Calculated properties

CuBSSe (No. 9) by DFT (PBEsol) → hole mass (harmonic mean over directions) 0.350 m_e
vacancy-ordered double perovskite Rb2SnCl6 (Fm-3m) by r2SCAN meta-GGA → volume 29.1 Å³/atom [observed: volume = 28.94 Å³/atom (diffraction)]
Ir6ZrHf2Sc3 (No. 65) by HSE06 hybrid DFT → density of states within about 0.4 eV of the Fermi level 0.338 states/eV per atom
SnCu4Sb (No. 99) by HSE06 hybrid DFT → formation energy -0.03 eV/atom
C3H6S (No. 14) by DD-r2SCANH → calculated band gap 4.55 eV
Ba2PVN4 (P4mm) by DFT (PBEsol) (remark: doubtful) → formation energy -0.79 eV/atom
Y8AsPS4 (Amm2) by r2SCAN meta-GGA → formation energy -1.79 eV/atom
CCl3F3Si (No. 12), +0.8% uniaxial strain along [100] by r2SCAN+D3(BJ) → electron effective mass 2.09 m_e
SnPbTe2 (No. 123) by r2SCAN meta-GGA → lattice constant a 4.564 Å, lattice constant c 6.470 Å, density 7.161 g/cm³, mean distance to the nearest neighbour 3.227 Å, shortest distance from Pb to its first shell of neighbours 3.227 Å, longest distance from Pb to its first shell of neighbours 3.235 Å
Pd7PbP2 (I4/mmm), -2.4% biaxial strain in the (001) plane by MS-B86bl (remark: doubtful) → density of states within about 0.2 eV of the Fermi level 0.393 states/eV per atom
TaNb2Mo3 (I4/mmm), I4/mmm order with 56% unlike pairs by HSE06 hybrid DFT → density of states within about 0.4 eV of the Fermi level 0.607 states/eV per atom
TaIn2PO8 (No. 65), at 6 GPa by DD-r2SCANH → calculated smallest direct gap 3.825 eV
dimolybdenum carbide (No. 140) by DFT (PBEsol) → formation energy 0.13 eV/atom [observed: Mo2C (phase not stated): formation enthalpy = -45.56 kJ/mol (298 K)]
CuY (No. 63), on the lattice of YAu by r2SCAN meta-GGA → bulk modulus 42 GPa [observed: unstrained CuY (Pm-3m): bulk modulus = 70.1 GPa (single crystal, from measured single-crystal elastic constants)]
ordered Hf0.5Ti0.5PtCuIn (No. 82) by DFT (PBEsol) → formation energy -0.44 eV/atom
Ga3AgBa (No. 107) by AM05 → calculated band gap 0.00 eV
CoFeMn2 (No. 44) by r2SCAN meta-GGA → magnetic moment 2.94 μB/atom
SiGeO4 (I-4), +3.6% shear strain between [100] and [001] by r2SCAN meta-GGA → calculated smallest direct gap 5.546 eV
Ga2Au2La3 (No. 12) by HSE06 hybrid DFT → volume 27.0 Å³/atom
In3AlN4 (Cm) by DFT (PBEsol) → electron effective mass 0.07 m_e
TaVGe (No. 139) by MACE-MPA-0 (machine-learned potential) (remark: without LO-TO splitting) → highest zone-center phonon 265 cm-1
AuK2I3Br2 (No. 2) by DFT (PBEsol) → volume 37.2 Å³/atom
AlCuLuBaO5 (No. 99) by MACE-MPA-0 (machine-learned potential) → shear modulus (Hill average) 61.92 GPa, Young's modulus (Hill average) 155.8 GPa, elastic constant C11 260.1 GPa, elastic constant C12 143.3 GPa, elastic constant C13 51.90 GPa, elastic constant C33 103.0 GPa
BiLaO3 (No. 164) by rSCAN → hole mass (harmonic mean over directions) 1.866 m_e
C3H3BrN2O3 (No. 11), -1% biaxial strain in the (001) plane by r2SCAN+rVV10 (remark: doubtful) → hole mass (harmonic mean over directions) 2.619 m_e
TlLiO (No. 12) by r2SCAN meta-GGA (remark: doubtful) → mean electronic relative permittivity 6.477, long-wavelength refractive index (mean over directions) 2.545
Sn2GeS6 (No. 148), at 1 GPa by r2SCAN+rVV10 → hole mass (harmonic mean over directions) 0.920 m_e
Rh (R-3m), at 3 GPa by DFT (PBEsol) → volume 13.4 Å³/atom [observed: Rh (Fm-3m) at ambient pressure: volume = 13.75 Å³/atom (diffraction)]
V2NiCoSb4 (No. 164) by HSE06 hybrid DFT (remark: doubtful: the average over energy may be far from the value at the Fermi level itself, and can even change the other way) → density of states within about 0.2 eV of the Fermi level 0.452 states/eV per atom
BiOsCa2O6 (No. 148), -1% biaxial strain in the (0001) plane by DFT-LDA → magnetic moment 0.28 μB/atom
Cu3N (Pm-3m) by PET-OMAD-S+D3(BJ) (machine-learned potential) → volume 13.0 Å³/atom [observed: volume = 13.87 Å³/atom (diffraction)]
CuBaPTe4 (No. 82) by HSE06 hybrid DFT → electron effective mass 1.14 m_e